Computed values

crystal  space group  case  lab value  functional  remark  result
SbSc3Se6  P21/m  -  -  rev-vdW-DF2  -  electron effective mass 0.99 m_e
V2NbCu3 intermetallic  P4/mmm  using the V2NbIr3 cell parameters  -  r2SCAN  -  bulk modulus 123 GPa
Ag2HgSnSTe3  Cm  biaxially strained by -0.8% in the (010) plane  -  evGW@r²SCAN  doubtful  computed band gap 0.18 eV
LiGaO2  R-3m  -  LiGaO2 (Pna21): band gap 5.6 eV (powder, optical band gap)  HSE06  -  computed smallest direct gap 4.594 eV
Hf2OCl5  I4/mmm  biaxially strained by +1% in the (001) plane  -  PET-OMat-S (machine-learned potential)  -  volume 28.2 Å³/atom
Cs2Rb2Mg4Sb3As  I4mm  -  -  HISS  -  lowest optical phonon at the zone centre (negative if imaginary) 50.32 cm⁻¹
Bi4SSeTe4  R3m  +2% [11-20] uniaxial strain  -  BEEF-vdW  -  computed smallest direct gap 0.203 eV
Sr2InBiO2Te3  Cm  -  -  r2SCAN  -  electron effective mass 0.43 m_e
cesium zinc silicide (Cs2ZnSi)  Cmcm  -  -  r2SCAN  doubtful  electron effective mass 0.49 m_e
SrMgSn2Se4  Cmmm  -  -  LAK  -  onset of strong absorption (10 per μm) 1.187 eV; reflectance at 589 nm 44.02 %; refractive index at 589 nm 3.968; extinction coefficient at 589 nm 1.916; refractive index at 193 nm 1.469; extinction coefficient at 193 nm 1.714
CrIBr2  C2  spins antiparallel between neighbouring (100) planes  -  r²SCAN+rVV10  -  magnetic moment 0.00 μB/atom
Mn5Pt4Au intermetallic  P4/mmm  spin polarization neglected  -  PBEsol  -  volume 12.9 Å³/atom
AsSe2  C2/m  under 2 GPa  -  ωB97X  -  computed smallest direct gap 5.489 eV
yttrium ruthenium silicide (YRu4Si6)  I-42m  -4.5% axial strain along [110] at fixed cross-section  -  TM  -  density of states within about 0.4 eV of the Fermi level 0.338 states/eV per atom
Ru8Ga  I4/mmm  -  -  r2SCAN  -  elastic constant C33 470.6 GPa; elastic constant C44 187.5 GPa; Poisson's ratio (Hill average) 0.274; longitudinal speed of sound in a polycrystal 6.443 km/s; transverse speed of sound in a polycrystal 3.595 km/s; elastic Debye temperature 498.2 K
Pb2Mg2SSe3  P4mm  biaxially strained by +3% in the (110) plane, cell otherwise fixed  -  SG4  -  computed smallest direct gap 0.971 eV